First-principles data

With HSE12s, we obtain for ZrSc3Co8Al4 (Pm-3m, no. 221) (remark: doubtful) a V/N of 15.6 Å³ per atom.

Calculations on ScSeS (C2/m, no. 12) with DFT-HSE06 yield a V/N of 22.8 Å³ per atom.

With DFT-PBEsol, we obtain for In3GaAl2As2Sb4 (P1, no. 1) a V/N of 29.5 Å³ per atom.

With DFT-r2SCAN, we obtain for ordered Mg0.5Zn0.5La2Ag (C2/m, no. 12) a V/N of 28.3 Å³ per atom.

With DFT-PBEsol, we obtain for Ti2NiSi2 (P4/mbm, no. 127) a V/N of 13.6 Å³ per atom.

Calculations on Ti4NbN5 (Fmmm, no. 69) with GFN1-xTB (tight binding) yield a V/N of 8.5 Å³ per atom.

With DFT-r2SCAN, we obtain for Mo3Cu (Pm-3n, no. 223) a V/N of 14.6 Å³ per atom.

With DFT-r2SCAN, we obtain for Ag8CuSn2 (C2/m, no. 12) a V/N of 17.8 Å³ per atom.

With DFT-PBEsol, we obtain for Mg4SbAsN (Cmcm, no. 63) a V/N of 18.0 Å³ per atom.

With PET-OMat-S (machine-learned potential), we obtain for HfZr4In (P2/m, no. 10) a V/N of 22.7 Å³ per atom.

With DFT-PBEsol, we obtain for GaBSi4P2 (I-4, no. 82) a V/N of 17.4 Å³ per atom.

Calculations on ScPtCu (I4mm, no. 107) with DFT-PBEsol yield a V/N of 15.6 Å³ per atom.

With DFT-r2SCAN, we obtain for CrNiMo2B2 (Pnc2) a V/N of 10.6 Å³ per atom.

With DFT-PBEsol, we obtain for Y3Sc3RhSi2 (P-62m, no. 189) a V/N of 21.7 Å³ per atom.

With DFT-HSE06, we obtain for ZnCd5SnO8 (Immm, no. 71) a V/N of 13.4 Å³ per atom.

Calculations on Ca3PClIBr (Pmmm) with WC yield a V/N of 28.8 Å³ per atom.

Calculations on ordered Mg0.25Cd0.25Hg0.5S (I-42m, no. 121) with DFT-HSE06 yield a V/N of 25.0 Å³ per atom.

Calculations on BaAg2In2 (P4/nmm) with PET-OMAD-S (machine-learned potential) yield a V/N of 26.0 Å³ per atom.

With r2SCAN+rVV10, we obtain for SnPb2O4 (P1, no. 1) a V/N of 17.6 Å³ per atom.

With PET-OMat-S (machine-learned potential), we obtain for Zr2FePd (P4/mmm, no. 123) (remark: doubtful: it relaxed to a cell whose proportions differ from the given one's by over 8%) a V/N of 17.3 Å³ per atom.

With DFT-r2SCAN, we obtain for Hf2TiN2O3 (Amm2, no. 38) a V/N of 13.1 Å³ per atom.

With TPSS, we obtain for BeCdSn2As4 (I-42m) a V/N of 25.5 Å³ per atom.

With DFT-PBEsol, we obtain for ordered PtSn0.25Ge0.75Se (P1, no. 1) a V/N of 18.8 Å³ per atom.

With MACE-MPA-0 (machine-learned potential), we obtain for Ba2Au5Ga (I4mm, no. 107) a V/N of 28.3 Å³ per atom.

With DFT-PBEsol, we obtain for Fe3PtNi2 (P4/mmm, no. 123) a V/N of 11.8 Å³ per atom.

With DFT-PBEsol, we obtain for ScHfAg (Pnma, no. 62) a V/N of 20.1 Å³ per atom.

Calculations on Cs2Ga2AsPO (Cm, no. 8) with DFT-PBEsol yield a V/N of 25.1 Å³ per atom.

Calculations on Ti4BiN2S (P-6m2, no. 187) with DFT-r2SCAN yield a V/N of 13.7 Å³ per atom.

With Stillinger-Weber (force field), we obtain for ordered ZnSe0.5Te0.125S0.375 (R3m, no. 160) a V/N of 22.5 Å³ per atom.

Calculations on Sc2BiSbO8 (Immm) with DFT-r2SCAN yield a V/N of 12.4 Å³ per atom.

Calculations on A15 Zr3Au (Pm-3n) with MACE-MPA-0 (machine-learned potential) yield a V/N of 20.6 Å³ per atom. In the lab, it shows a volume of 20.64 Å³/atom (diffraction).

Calculations on Ta3W5 (R32, no. 155) with PET-OMAD-S (machine-learned potential) yield a V/N of 16.6 Å³ per atom.